Computed values

## Heusler FeCo2Ge (Fm-3m)
DFT-HSE06 results
formation energy: -0.4 eV/atom
experiment: formation enthalpy = -46 kJ/mol, or -0.12 eV per atom (give or take 0.022, at 298 K, by direct synthesis calorimetry)

## Na₄Mg₂Zn₂Sb₃As (Fmm2, No. 42)
DFT-PBEsol results
orientationally averaged effective hole mass (harmonic average): 0.156 m₀
max. Γ phonon freq. (computed cell): 280.8 cm-1

## LaHf₂Ga₂ (I4/mmm, No. 139)
PET-OMat-S (machine-learned potential) results
G_Hill: 27.23 GPa
isotropic Young's modulus in the Voigt–Reuss–Hill (VRH) scheme: 72.91 GPa
single-crystal elastic constant C11: 95.97 GPa
single-crystal elastic constant C12: 54.68 GPa
single-crystal elastic constant C13: 66.59 GPa
single-crystal elastic constant C33: 123.2 GPa

## FeAlF₅ (Immm, No. 71)
DFT-HSE06 results
mean atomic volume: 12 Å^3/atom
experiment: volume = 11.71 Å³/atom (diffraction)

## PdFeOTe (P4/nmm, No. 129), at 4.5 gigapascals
mBEEF results
remark: doubtful: it relaxed to a cell whose proportions differ from the given one's by over 8%
mean density of states in a window of roughly ±0.2 eV centred on EF: 0.444 states/eV per atom
spin polarization ratio near the Fermi energy: -34.74 %
highest spin magnetic moment among all atomic sites: 3.826 Bohr magnetons

## MoCo₅ (Cmmm, No. 65), with the lattice vectors of MoPd₅
DFT-r2SCAN results
magnetization M: 1.7 μ_B/atom

## HfSnS2Te2 (P3m1), +3% uniaxial strain along [11-20]
r2SCAN+D3(BJ) results
mean atomic volume: 28 Å^3/atom

## CuGa₃Bi₂Se₂ (P-4m2, No. 115)
DFT-r2SCAN results
formation energy: -0.2 eV/atom

## solid hydrogen peroxide (HO)
rVV10 results
mean atomic volume: 8 Å^3/atom
experiment: volume = 8.24 Å³/atom (diffraction)

## Rb₂GeSeTe (P2₁/m, No. 11)
DFT-PBEsol results
electron effective mass m*: 0.31 m₀

## yttrium indate (Pnma, No. 62)
DD-r2SCANH results
computed direct band gap: 5.349 eV

## Pb₃SnO₆ (R-3, No. 148), [11-20] axis strained uniaxially by +1%
r2SCAN+rVV10 results
mean atomic volume: 14 Å^3/atom

## Ca₃Mg₂Cu₂As₄ (P-3m1, No. 164)
vdW-DF-cx results
computed direct band gap: 0.617 eV

## Al₅P₂AsN₂ (I-4m2, No. 119)
HISS results
single-crystal elastic constant C13: 90.22 GPa
single-crystal elastic constant C33: 170.9 GPa
single-crystal elastic constant C44: 78.03 GPa
νH: 0.264
HV (empirical estimate): 10.76 GPa
vL (polycrystal): 8.398 km s⁻¹

## Cd₃MgS₂Se₂ (R3m, No. 160)
DFT-HSE06 results
remark: without LO-TO splitting
highest Γ-point phonon frequency: 359 cm-1

## Ti2CAs (P63/mmc)
SevenNet-l3i5 (machine-learned potential) results
remark: doubtful: it relaxed to a cell whose proportions differ from the given one's by over 8%
incompressibility: 136 GPa

## HfAg₅ (P4/mmm, No. 123), under biaxial strain of +1% in the (001) plane
DFT-HSE06 results
mean atomic volume: 19 Å^3/atom

## Zr₄InB₂S (P-6m2, No. 187)
SevenNet-0 (machine-learned potential) results
G_Hill: 43.59 GPa
isotropic Young's modulus in the Voigt–Reuss–Hill (VRH) scheme: 116.3 GPa
single-crystal elastic constant C11: 166.9 GPa
single-crystal elastic constant C12: 84.02 GPa
single-crystal elastic constant C13: 90.44 GPa
single-crystal elastic constant C33: 188.0 GPa

## AgCo4Sn (F-43m)
TM results
mean density of states in a window of roughly ±0.2 eV centred on EF: 1.258 states/eV per atom
spin polarization ratio near the Fermi energy: -60.09 %
highest spin magnetic moment among all atomic sites: 1.664 Bohr magnetons

## BiZnAsO (R-3m, No. 166)
DFT-PBEsol results
formation energy: -0.5 eV/atom

## Y6SbO12 (R-3)
DFT-r2SCAN results
remark: without LO-TO splitting
highest Γ-point phonon frequency: 684 cm-1

## TiPtAl₅ (P4/mmm, No. 123)
PET-OMAD-S (machine-learned potential) results
lowest ω_opt(Γ) (< 0 if imaginary): 121.7 cm-1

## Co₃NiSi₈ (Pm-3m, No. 221), under biaxial strain of +3% in the (110) plane
DFT-r2SCAN results
mean atomic volume: 13 Å^3/atom

## Cs₂MoO₂S₂ (C2/c, No. 15)
MACE-MPA-0 (machine-learned potential) results
mean atomic volume: 31 Å^3/atom